Simulation summary

MS-B86bl gives monoclinic CuAuAg₄ (C2/m, #12) a density of states within about 0.2 eV of the Fermi level of 0.273 states/eV per atom.

HSE06+D3(BJ) gives trigonal ordered SnS₀.₅SeTe₀.₅ (P3m1, #156) a volume of 24.9 Å³/atom.

DFT-PBEsol gives orthorhombic GeTiO₄ (Cmmm, #65) a theoretical smallest direct gap of 1.211 eV.

DFT (r2SCAN) predicts that orthorhombic Al₃Rh₃NiPd₂Zn₃ (Imm2, #44) has a volume of 13.2 Å³/atom.

HISS gives orthorhombic LaCo₃Pd₂ (Cmmm, #65) (-3% uniaxial strain along [010]) (remark: doubtful: the cells may be in different spin or electronic states, so their differences needn't come from the stated change) a magnetic moment of 0.94 μB/atom.

DFT (LDA) gives AlN (+1% uniaxial strain along [0001], other dimensions held) an energy relative to the unstrained cell of 1.213 meV/atom and a uniaxial stress, positive in tension of 3.809 GPa.

GFN1-xTB (tight binding) predicts that tetragonal ordered In₀.₂₅Ga₀.₇₅N (P4̄m2, #115) has a volume of 13.9 Å³/atom.

r²SCAN+D4 gives orthorhombic ordered KNa₀.₅Li₀.₅Te₀.₅Se₀.₅ (I2₁2₁2₁, #24) (remark: doubtful: it includes the strain energy of another functional's geometry) a formation energy of -1.26 eV/atom.

DFT (LDA) predicts that tetragonal In₂B₂P₃As (P4̄m2, #115) has a lowest optical phonon at the zone centre (negative if imaginary) of 27.22 cm⁻¹.

DFT (r2SCAN) predicts that tetragonal Ti₄ZrRh (P4/mmm, #123) has a resistivity at 300 K of 40.8 μΩ cm.

hybrid DFT (HSE06) gives trigonal Cu₂AgSn₂ (P3̄m1, #164) (remark: doubtful) a density of states within about 0.2 eV of the Fermi level of 0.334 states/eV per atom.

DFT (r2SCAN) gives tetragonal ordered MgS₀.₂₅Se₀.₅Te₀.₂₅ (P4̄m2, #115) (remark: without LO-TO splitting) a highest zone-center phonon of 344 cm-1.

AM05 gives monoclinic Sr₂GeSe₄ (P2₁/m, #11) (on the lattice of Sr2GeS4) a theoretical band gap of 0.81 eV. In the lab, unstrained Sr2GeSe4 (Ama2) shows a band gap of 2.0 eV (optical).

hybrid DFT (HSE06) gives tetragonal Cs₂CaCl₂I₂ (I4/mmm, #139) (-1.5% uniaxial strain along [100]) a theoretical smallest direct gap of 5.417 eV.

DFT (LDA) predicts that monoclinic ordered Mg₀.₅Zn₀.₅Hf₀.₅Ti₀.₅N₂ (P2/m, #10) has a volume of 10.1 Å³/atom.

DFT (r2SCAN) predicts that tetragonal YNi₂Si₂ (I4/mmm, #139) (+2% biaxial strain in the (110) plane, other dimensions held) has a mean distance to the nearest neighbour of 2.461 Å, a shortest distance from Ni to its first shell of neighbours of 2.312 Å and a longest distance from Ni to its first shell of neighbours of 2.312 Å.